Computed values

formula & symmetry & case & functional & remark & result & experiment \\
\hline
Al$_{3}$InPAs$_{3}$ & Amm2 & neutral V$_{As}$ (next to 3 Al and 1 In), 32-atom supercell, referenced to the pure elements & GGA-PBEsol & - & formation enthalpy 3.3 eV & - \\
HfZrNbN$_{3}$(110) & I4mm & slab thickness = 8.9 Å & PW91 & doubtful: it includes the strain energy of another functional's geometry & specific surface energy 1.3 J/m^2 & - \\
Nb3VN4 & P-6m2 & - & GGA-PBE & - & D(E) averaged from about 0.2 eV below to about 0.2 eV above E$_{F}$ 0.147 states/eV per atom & - \\
2H-WS2 & P63/mmc & neutral W vacancy, 24-atom cell, S-rich & PET-OMat-S (machine-learned potential) & doubtful: it includes the strain energy of another functional's geometry & formation enthalpy 3.6 eV & - \\
Ru$_{3}$Sb & Pm$\bar{3}$m & neutral Sb$_{Ru}$, 32-atom simulation cell & r²SCAN & - & D(E) averaged from about 0.4 eV below to about 0.4 eV above E$_{F}$ 1.315 states/eV per atom & - \\
Ge$_{3}$Si$_{7}$ & Cm & Sb$_{Ge}$ (site 1 of 3), substituted fraction x = 1/9 & rev-vdW-DF2 & - & ΔE$_{sub}$ 1.1 eV & - \\
bismuth telluride (Bi$_{2}$Te$_{3}$) & R$\bar{3}$m & isolated sheet, layer count 2 & PBE+D3 & - & valence band maximum below the vacuum level 5.1 eV & Bi2Te3 (R-3m): ionisation energy 5.3 eV (photoemission threshold) \\
Na3As-type sodium antimonide & - & Pb$_{Na}$ (11-fold site), substituted fraction x = 1/18 & GGA-PBE & - & total magnetization of the cell 1 Bohr magnetons; largest atomic spin magnetic moment 0.181 Bohr magnetons & - \\
YSc$_{4}$AlInN$_{7}$ & Cm & - & GGA-PBEsol & - & atomic volume 11 Å^3/atom & - \\
alpha-germanium selenide & Pnma & isolated sheet, layer count 4 & rVV10 & - & calculated E$_{g}$^dir 0.970 eV & GeSe (Pnma): smallest direct gap 1.52 eV (nanostructure, 4 layers, diffuse reflectance) \\
cubic lead titanate & - & - & GGA-PBE & - & average high-frequency dielectric constant 8.537; n$_{avg}$ (long-wavelength limit, mean over directions) 2.922; linear birefringence (e-ray index minus o-ray index) 0.000 & PbTiO3 (P4mm): electronic permittivity 6.25; PbTiO3 (tetragonal, P4mm): refractive index 2.75 (at 589 nm) \\
GeSi2N4 & R3m & - & GFN1-xTB (tight binding) & - & atomic volume 9 Å^3/atom & - \\
Li$_{6}$SbBi & R$\bar{3}$m & Zn$_{Li}$ (next to 1 Bi, 10 Li and 3 Sb), biaxially strained by -0.5% in the (0001) plane ({111} in cubic notation), substituted fraction 1/24 & GGA-PBEsol & doubtful & ΔE$_{sub}$ 1.6 eV & - \\
WGeSi & I4mm & neutral Ge$_{W}$, 27-atom simulation cell & GGA-PBEsol & doubtful: the average over energy may be far from the value at the Fermi level itself, and can even change the other way & D(E) averaged from about 0.4 eV below to about 0.4 eV above E$_{F}$ 0.246 states/eV per atom & - \\
NaLi$_{2}$CuTiSe$_{4}$ & P$\bar{4}$2m & - & HSE & doubtful: it includes the strain energy of another functional's geometry & formation energy referenced to the P$\bar{4}$3m phases of NaCu$_{3}$TiSe$_{4}$ and NaLi$_{3}$TiSe$_{4}$ -5.001 meV atom⁻¹ & - \\
Mg$_{3}$ZnO$_{4}$ & Pm & - & GGA-PBEsol & - & calculated widest band gap in the vicinity of the Fermi level 2.507 eV; calculated HOMO-LUMO energy gap ΔE$_{HL}$ 2.507 eV & - \\
InAlO$_{3}$ & P6$_{3}$/mmc & neutral V$_{Al}$, 30-atom simulation cell & GGA-PBEsol & - & mean radial shift ⟨Δr⟩ of the defect's first neighbours (negative if inward) 0.190 Å; maximum change in position of a host atom 0.238 Å & - \\
In$_{4}$AlGaAs$_{6}$ & Cm & - & PET-OMAD-S (machine-learned potential) & - & atomic volume 26 Å^3/atom & - \\
Hf$_{2}$TiS$_{6}$ & C2/m & - & PET-OMAD-S (machine-learned potential) & doubtful: it includes the strain energy of another functional's geometry & ΔH$_{f}$ -1.5 eV/atom & - \\
PbBi(110) & P4/mmm & slab thickness = 5.0 Å & r²SCAN & - & calculated E$_{gap}$ 0.0 eV & - \\
InBSb$_{2}$ & P$\bar{4}$m2 & Ge$_{In}$, substituted fraction x = 1/8 & GGA-PBE & doubtful & D(E) averaged from about 0.4 eV below to about 0.4 eV above E$_{F}$ 0.185 states/eV per atom & - \\
Li$_{2}$CdMn$_{3}$O$_{8}$ & R$\bar{3}$m & Pd$_{Li}$, substituted fraction x = 1/4 & r²SCAN & doubtful & calculated widest band gap in the vicinity of the Fermi level 0.550 eV; calculated HOMO-LUMO energy gap ΔE$_{HL}$ 0.000 eV & - \\
PdAuSn$_{8}$ & C222 & - & PET-OMAD-S (machine-learned potential) & - & Hill shear modulus 11.62 GPa; modulus of elasticity (Hill average) 32.77 GPa; polycrystalline Poisson's ratio ν (Hill average) 0.410; polycrystalline P-wave velocity 2.977 km s⁻¹; transverse sound velocity v$_{t}$ of the polycrystalline aggregate 1.161 km s⁻¹; Debye temperature derived from elastic moduli 135.6 K & - \\
KNaNiF6 & F-43m & - & PBE+U & - & highest Gamma-point phonon wavenumber of the calculated cell 608.1 cm-1; Hill shear modulus 15.01 GPa; modulus of elasticity (Hill average) 38.74 GPa; polycrystalline Poisson's ratio ν (Hill average) 0.290; polycrystalline P-wave velocity 4.082 km s⁻¹; transverse sound velocity v$_{t}$ of the polycrystalline aggregate 2.218 km s⁻¹ & - \\